Simulation summary

In₆P₃Sb₂As(010) slab (space group No. 8), 6.5 Å slab by PW91 → electron affinity (EA) 4.40 eV
Nb₂Hf₃C₂N₃ (space group No. 44) by r2SCAN+rVV10 → calculated band gap 0.00 eV
fcc Ti(110) slab, 22.9 Å slab by PBE → electronic DOS in a window of about ±0.2 eV centered on the Fermi energy 1.597 states/eV per atom
TiHf₂C₃(110) slab (space group No. 139), 11.3 Å slab by PBEsol → specific surface energy 1.85 J m⁻²
ScAgS₂ (space group No. 160) by GLLB-SC → calculated band gap 2.56 eV
GaTe, neutral v_Te in a sheet, in the gallium-rich limit, using a cell of 36 atoms by PET-OMat-S (machine-learned potential) → E_f 1.69 eV
A15 OsMo₃ (space group No. 223), neutral Os_Mo, supercell size: 32 atoms by r²SCAN → average outward movement of the atoms coordinating the defect site -0.005 Å, maximum host-atom displacement Δr_max 0.034 Å
Pd₂CoTi₃Ge₃(010) slab (space group No. 38), 22.9 Å slab by WC → electronic DOS in a window of about ±0.2 eV centered on the Fermi energy 0.762 states/eV per atom
ThOS(100) slab (space group No. 129), 3.9 Å slab by PET-MAD-S 1.6 (machine-learned potential) → specific surface energy 0.67 J m⁻²
AlGaB₂N₄(010) slab (space group No. 8), 4.2 Å slab by PBE (remark: doubtful: it includes the strain energy of another functional's geometry) → specific surface energy 1.35 J m⁻²
Sn₂Ge₂Se₂STe (space group No. 6) by rev-vdW-DF2 → atomic volume 26.1 Å^3/atom
WS₂ (space group No. 194), free-standing 2D crystal, 5L by PBE+D3(BJ) → ionization potential (IP) 5.07 eV; vs experiment: WS2 (R3m): ionisation energy = 5.74 eV (film, 1 layer)
In₆TeS₅, free-standing 2D crystal by HSE06@PBE (remark: doubtful) → electron affinity (EA) 4.08 eV
PbSb₂O₆ (space group No. 162), neutral Pb_Sb, 27-atom host supercell, chemical potentials taken from the elemental phases by PBE (remark: doubtful) → E_f 3.74 eV
AlIn₂ScN₄(010) slab (space group No. 8), 8.5 Å slab by PBE → ionization potential (IP) 4.79 eV
AlGaN₂(112̄0) slab (space group No. 156), 7.9 Å slab by PBE+D3(BJ) → ionization potential (IP) 5.74 eV
GeBiSbTe₄ (space group No. 160), free-standing 2D crystal, 1L by LDA (remark: doubtful) → electron affinity (EA) 4.69 eV
Mo₃WS₅Se₃ (space group No. 8), Sb_Mo (site 1 of 3), on 1 of 6 sublattice sites by PBE0 (remark: doubtful: the step to a band edge, which was taken from another method's bands, may not hold here) → calculated energy separation between the highest filled and lowest empty states 0.000 eV
Ta2NbN3 (space group P-6), neutral Ta-on-Nb antisite, 36-atom cell, from the pure elements by PET-OMAD-S (machine-learned potential) → E_f -0.08 eV
zinc blende AlN(110) slab, 6.2 Å slab by PBEsol → ionization potential (IP) 5.81 eV; vs experiment: AlN (P63mc): ionisation energy = 9.5 eV (air-exposed epitaxial film, unchanged after sputter and anneal, synchrotron ARUPS)
NbTaLi₂O₆ (space group No. 148) by MACE-MPA-0 (machine-learned potential) (remark: doubtful: the cell and its end members may not have kept one structure) → ΔE_mix vs. R3̄c LiNbO₃ and R3̄c LiTaO₃ -8.657 meV/atom
Zr2GeSi3N8 (space group Pm) by PBE → electron band mass 0.60 mₑ
Bi2Br5Cl, sheet by HSE06@PBE (remark: doubtful) → ionization potential (IP) 7.88 eV
InScO₃(0001) slab (space group No. 148), 18.9 Å slab by HSE06 → ionization potential (IP) 7.14 eV
ScSi2NbTe8 (space group Cm), neutral Si vacancy (next to 1 Nb and 3 Te), 36-atom cell by HSE06 (remark: doubtful) → total magnetization of the cell 0.500 Bohr magnetons, largest on-site spin moment 0.325 Bohr magnetons
Zn₃MgO₄(112̄0) slab (space group No. 160), 8.1 Å slab by PBE+D3(BJ) → electron affinity (EA) 4.14 eV
In₂Al₂P₂AsSb (space group No. 25) by PBE → average distance between Al and its 4 nearest neighbours 2.509 Å
YNbO4 (space group P21), (100) surface, 10.4 Å film by PBE → specific surface energy 0.84 J m⁻²
Ge₃Si₃N₈ (space group No. 174) by HSE06 → calculated largest eigenvalue gap in the neighborhood of the Fermi level 4.831 eV, calculated energy separation between the highest filled and lowest empty states 4.831 eV
α-Ga2O3 (space group R-3c), (0001) surface, 6.7 Å film by PBEsol → ionization potential (IP) 7.22 eV
SnO2 (space group I4/m) by MACE-MPA-0 (machine-learned potential) → atomic volume 15.6 Å^3/atom; vs experiment: SnO2 (P42/mnm): volume = 11.97 Å³/atom (diffraction)
Mg3ZnO4 (space group Pmmm) by HSE03 → calculated band gap 4.63 eV